DFT results

Task: estimate the revPBE result for Ti in Im-3m.
Answer: atomic volume 17.6 Å³ per atom
In the lab, Ti (Im-3m) shows a volume of 17.68 Å³/atom (298 K, diffraction).

Q: What does GGA-PBEsol give for YIn2BN4 in I4/mmm, #139?
A: The atomic volume is 12.0 Å³ per atom.

Q: What does MACE-MPA-0+D3(BJ) (machine-learned potential) give for Al2CS in R3m (-3% biaxial strain in the (0001) plane)?
A: The atomic volume is 14.4 Å³ per atom.

Q: What does GGA-PBEsol give for AlGe2TaO6 in Fm-3m, #225 (at 4 GPa)?
A: The atomic volume is 11.0 Å³ per atom.

Task: estimate the PBE+D3(BJ) result for Ga4Te3Se in P3m1, #156 (under uniaxial strain of +3% in the [0001] direction).
Answer: atomic volume 29.3 Å³ per atom

Q: What does GGA-PBE give for rock salt yttrium monosulphide in Fm-3m, #225 (at 2 GPa)?
A: The atomic volume is 20.7 Å³ per atom.
As measured, YS (Fm-3m) at ambient pressure has a volume of 20.65 Å³/atom (diffraction).

Task: estimate the PET-OMat-S (machine-learned potential) result for LiPd2FeO4 in C2/m, #12 (biaxial ε∥ = +1%, (010) plane).
Answer: atomic volume 11.4 Å³ per atom

Task: estimate the SevenNet-0 (machine-learned potential) result for InS in I4/mcm.
Answer: atomic volume 26.1 Å³ per atom
As measured, InS (Pnnm) has a volume of 23.29 Å³/atom (diffraction).

Task: estimate the LDA result for Ni (nickel) in Fm-3m, #225.
Answer: atomic volume 10.0 Å³ per atom
When it is measured, the volume is 10.94 Å³/atom (293 K, diffraction).

Task: estimate the GGA-PBEsol result for wurtzite magnesium monosulfide in P6_3mc, #186.
Answer: atomic volume 22.5 Å³ per atom
Experimentally, MgS (Fm-3m) has a volume of 17.61 Å³/atom (diffraction).

Q: What does r²SCAN give for Cs4CdNi3F12 in R-3m (+1.2% biaxial strain in the (0001) plane)?
A: The atomic volume is 16.9 Å³ per atom.
In the lab, unstrained Cs4CdNi3F12 (R-3m) shows a volume of 16.70 Å³/atom (diffraction).

Task: estimate the SevenNet-0 (machine-learned potential) result for Sr2RuSnO6 in I4/m, #87.
Answer: atomic volume 13.3 Å³ per atom

Task: estimate the PET-OMat-S (machine-learned potential) result for ScInGaN3 in C2/c.
Answer: atomic volume 11.5 Å³ per atom

Q: What does RPBE give for TiCo in Pm-3m, #221 (at 4 GPa)?
A: The atomic volume is 13.3 Å³ per atom.

Q: What does r²SCAN give for α-cristobalite SiO2 in P43212?
A: The atomic volume is 14.3 Å³ per atom.
Experiment gives it a volume of 14.40 Å³/atom (338 K, diffraction).

Task: estimate the MACE-MPA-0 (machine-learned potential) result for Ba2PSbO6 in Fm-3m, #225.
Answer: atomic volume 13.8 Å³ per atom